Task: estimate the HSE06 result for α-Li2O ((001) in-plane biaxial strain of -1%).
Answer: computed energy gap 6.69 eV
Experiment gives unstrained Li2O (Fm-3m) a band gap of 8.0 eV.